DFT results

- Al4N2PAs (space group Pm): GGA-PBEsol (remark: without LO-TO splitting) top optical phonon 647 cm-1
- In3Sb2 (space group P-3m1): HSE03 (remark: without LO-TO splitting) top optical phonon 131 cm-1
- Cs2MgH4 (space group I4/mmm), +1.6% uniaxial strain along [100], other dimensions held: GGA-PBEsol (remark: without LO-TO splitting) top optical phonon 1030 cm-1
- Co2FeAl (space group Fm-3m): GGA-PBEsol (remark: without LO-TO splitting) top optical phonon 361 cm-1
- NbPt3 (space group P4/mmm): BEEF-vdW (remark: without LO-TO splitting) top optical phonon 218 cm-1
- zirconium(IV) molybdate (space group C2/c): r²SCAN (remark: without LO-TO splitting) top optical phonon 1026 cm-1
- Sn3SSe5 (space group R3), +3.6% shear strain between [1-100] and [11-20]: MACE-MPA-0+D3(BJ) (machine-learned potential) (remark: without LO-TO splitting) top optical phonon 272 cm-1
- strontium molybdate(VI) (space group Cmcm): GGA-PBEsol (remark: without LO-TO splitting) top optical phonon 909 cm-1; vs lab value: SrMoO4 (I41/a): highest zone-centre phonon = 888 cm⁻¹ (spontaneous Raman)
- Cs2SnCl2I2 (space group I4/mmm), +0.8% biaxial strain in the (100) plane: r²SCAN (remark: without LO-TO splitting) top optical phonon 112 cm-1
- Mg2LiTlSe4 (space group Cm): r²SCAN (remark: without LO-TO splitting) top optical phonon 364 cm-1
- ditantalum silicide (space group P-3m1), -3% biaxial strain in the (10-10) plane: GGA-PBEsol (remark: without LO-TO splitting) top optical phonon 438 cm-1
- ordered Zr0.5Ti0.5Zn2 (space group F-43m): HSE (remark: without LO-TO splitting) top optical phonon 289 cm-1